| Formula | Symmetry | Functional | Volume [A^3/atom] | observed |
|---|---|---|---|---|
| SrNb2O6 (strontium metaniobate) | P-31m, no. 162 | MACE-MPA-0 (machine-learned potential) | 15.0 | SrNb2O6 (P21/c): volume 13.18 Å³/atom (diffraction) |
| Sb2SSe2 | R-3m, no. 166 | r2SCAN+D4 | 26.2 | - |
| Fe3Ga2 | R-3m, no. 166 | GGA-PBEsol | 13.0 | - |
| GdMn2Si2 | I4/mmm, no. 139 | PET-OMat-S (machine-learned potential) | 15.8 | - |
| CsZnI3 | C2/m, no. 12 | GGA-PBEsol | 42.4 | - |
| Pb8Se3Te2S3 | P2/m, no. 10 | PET-MAD-S 1.6 (machine-learned potential) | 30.0 | - |
| Cd2HgS3 | Cmc2_1, no. 36 | HSE | 25.7 | - |
| In3GaAs4 | Pm-3m | r²SCAN | 22.1 | - |
| HfTaCN | P3m1, no. 156 | r²SCAN | 11.4 | - |
| TlOCl | Pmmn | r2SCAN+D3(BJ) | 21.1 | - |
| Pd8AuIn2 | Immm, no. 71 | r²SCAN | 16.6 | - |
| Sc5Co | P-1, no. 2 | GGA-PBEsol | 20.6 | - |
| HfSn2S5Se | Cm, no. 8 | rev-vdW-DF2 | 23.4 | - |
| SeS3 | P1, no. 1 | r2SCAN+D3(BJ) | 25.7 | - |
| LaSi (lanthanum monosilicide) | P2_1/m, no. 11 | r²SCAN | 25.9 | LaSi (Pnma): volume 25.16 Å³/atom (diffraction) |
| Mn2ZrGe2 | I4/mmm, no. 139 | r²SCAN | 15.6 | - |
| Sc5Ru4Ga | P4/mmm, no. 123 | MACE-MPA-0 (machine-learned potential) | 17.1 | - |
| Nb3W2Mo2 | R-3m | r²SCAN | 16.5 | - |
| Zr2Ta3Si4 | P21/c | MACE-MPA-0 (machine-learned potential) | 16.8 | - |
| CaFe3O5 | Cmcm | r²SCAN | 10.6 | volume 10.62 Å³/atom (diffraction) |
| Sr3LaAg2Zn2 | Cm, no. 8 | GGA-PBEsol | 29.0 | - |
| Fe3CoPdNi | Pm | PET-OMat-S (machine-learned potential) | 12.2 | - |
| Be3SeS2 | C2/m, no. 12 | r2SCAN+D3(BJ) | 16.6 | - |
| double perovskite NaBa2O6I | - | GGA-PBEsol | 14.7 | - |
| ordered Cs0.25K0.75Au | Im-3m, no. 229 | PET-OMAD-S+D3(BJ) (machine-learned potential) | 28.0 | - |
| Mg5Y | P4/mmm | PET-MAD-S 1.6 (machine-learned potential) | 24.3 | - |
| Ir2NiCu2Al5 | Amm2, no. 38 | MACE-MPA-0 (machine-learned potential) | 13.2 | - |
| clinopyroxene SrCoGe2O6 | - | rigid-ion Morse (force field) | 13.1 | - |
| InGaAsSb | P3m1 | LAK | 30.4 | - |
| WMn2Si | Cmmm, no. 65 | HSE | 11.8 | - |
| MnCo2NiPt4 | Fmm2, no. 42 | MACE-MPA-0 (machine-learned potential) | 13.9 | - |
| TeP2O6Cl2 | P-3 | SevenNet-0+D3(BJ) (machine-learned potential) | 20.4 | - |